We ran DFT-PBEsol on ordered Hf0.5Ti0.5MnCu4Ga2 (I4/mmm) and found that its density of states within about 0.4 eV of the Fermi level is 0.364 states/eV per atom, its spin polarisation near the Fermi level is 6.85 % and its largest spin moment on one atom is 3.500 μB.
We ran HSE06+D3 on ordered Zr0.25Ti0.75Se3 (Cm) and found that its calculated band gap is 0.78 eV.
When Hf3TaNi4 (P4/mmm) is calculated with MACE-MPA-0 (machine-learned potential), the energy of formation is -0.34 eV/atom.
We ran HSE06+BSE on In2TiF6 (P-3m1) ([1-100] axis strained uniaxially by +1.6%) and found that its binding energy of the lowest direct exciton is 1.027 eV, its energy of the lowest bright exciton is 3.024 eV and its refractive index at 589 nm with excitons is 2.159.
When Pb7SnS6Se2 (P2/m) ((100) plane strained biaxially by +3%) is calculated with MACE-MPA-0 (machine-learned potential), the volume is 28.7 Å³/atom.
We ran DFT-HSE06 on CsBi4Te6 (C2/m) ((100) plane strained biaxially by -1%) and found that its mean electron mass is 0.22 m_e.
We ran DFT (LDA) on BeZn2Te3 (Cmc21) and found that its energy of formation is -0.38 eV/atom.
We ran DFT-PBEsol on ordered Sn2ZnS1.5Se1.5 (C2/m) and found that its volume is 22.5 Å³/atom.
When FePt2Pd (Pmmm) is calculated with HISS, the density of states within about 0.2 eV of the Fermi level is 0.306 states/eV per atom, the spin polarisation near the Fermi level is -23.92 % and the largest spin moment on one atom is 3.783 μB.
We ran DFT-HSE06 on Ba4AgAu2Bi (R-3m) (lattice fixed to that of Ca4AgAu2Bi) and found that its calculated band gap is 0.00 eV.
We ran MACE-MPA-0 (machine-learned potential) on CaIn2GeO6 (R-3) and found that its elastic constant C44 is 33.96 GPa, its Poisson's ratio (Hill average) is 0.255, its longitudinal speed of sound in a polycrystal is 5.514 km/s, its transverse speed of sound in a polycrystal is 3.163 km/s and its elastic Debye temperature is 435.3 K.
We ran ADP (force field) on hexagonal close-packed Nb (remark: doubtful: it relaxed to a cell whose proportions differ from the given one's by over 8%) and found that its volume is 17.2 Å³/atom. As measured, Nb (Im-3m) has a volume of 18.07 Å³/atom (diffraction).